Compound; Space group; Theory; Remark; Heat of formation [eV per atom]; expt.
monoclinic Ag2CdGeTe2Se2; C2, monoclinic; HSE; -; -0.33; -
tetragonal ZrAgAl; I4mm, tetragonal; OFR2; -; -0.29; -
orthorhombic HfZr2NbN4; Pmmm, orthorhombic; BEEF-vdW; -; -1.50; -
tetragonal Ti5Rh4Al; P4/mmm, tetragonal; DFT-LDA; doubtful: it includes the strain energy of another functional's geometry; -0.65; -
NaTlCu2Te2; P-3m1; PET-OMAD-S (machine-learned potential); -; -0.26; -
hexagonal MgNi2In; P63/mmc, hexagonal; SevenNet-0 (machine-learned potential); -; -0.19; -
trigonal BAl2As3; P3m1, trigonal; GGA-PBEsol; -; -0.10; -
tetragonal SrMg2PtZn; I4mm, tetragonal; PET-OMat-S (machine-learned potential); -; -0.51; -
monoclinic Y5Sc3O4; C2, monoclinic; r²SCAN; -; -2.06; -
NiSc2O; R3m; RPA@PBEsol; doubtful: it includes the strain energy of another functional's geometry; -1.56; -
tetragonal VRh2Ga; P4/mmm, tetragonal; AM05; -; -0.56; -
cubic Fr2RbBiF6; Fm-3m, cubic; HSE; -; -2.66; -
NaLiZnGeSe4; Pc; PET-MAD-S 1.6 (machine-learned potential); -; -0.88; -
CaAuP; P63/mmc; GGA-PBEsol; -; -0.93; -
trigonal Mg2SnTe3; P-3m1, trigonal; rev-vdW-DF2; -; -0.58; -
hexagonal CuPd; P-6m2, hexagonal; HSE; doubtful: it includes the strain energy of another functional's geometry; -0.17; CuPd (Pm-3m): formation enthalpy = -25.3 kJ/mol
orthorhombic Sr3Zn2O5; Immm, orthorhombic; HSE; -; -2.14; -
rhombohedral La2SrSnO6; R-3, rhombohedral; DFT-LDA; -; -3.10; -
LiAsCO; Cmcm; TM; doubtful: it includes the strain energy of another functional's geometry; -0.44; -
InGaBP3; Imm2; r²SCAN; -; -0.17; -
trigonal YAgS2; P3m1, trigonal; r²SCAN; -; -1.57; -
cubic Pd3In; Pm-3m, cubic; HSE; doubtful: it includes the strain energy of another functional's geometry; -0.61; Pd3In (I4/mmm): formation enthalpy = -212.6 kJ/mol (powder, 320 K, liquid-tin solution calorimetry)
tetragonal NbAgIn2; P4/mmm, tetragonal; HSE; -; -0.02; -
triclinic Al4Se3S3; P1, triclinic; HSE; -; -1.09; -
rhombohedral Mg2Sc3AlO8; R-3m, rhombohedral; GGA-PBEsol; -; -3.24; -
trigonal Sr3Ga3Ge2SbO14; P321, trigonal; SOGGA; doubtful: it includes the strain energy of another functional's geometry; -2.23; -
rhombohedral Ga4AlPSb4; R3m, rhombohedral; GGA-PBEsol; -; -0.13; -
trigonal CaTlO6I; P312, trigonal; r2SCAN+D3(BJ)-ATM; -; -1.26; -
tetragonal TiMo4Al3; I4/mmm, tetragonal; r2SCAN-L; doubtful: it includes the strain energy of another functional's geometry; -0.14; -
orthorhombic ScNiC2; Amm2, orthorhombic; HSE; doubtful: it includes the strain energy of another functional's geometry; -0.39; -
Heusler TiPd2In; -; GAM; -; -0.53; -
cubic Au3NbTe4; P-43m, cubic; DFT-LDA; doubtful: it includes the strain energy of another functional's geometry; -0.14; -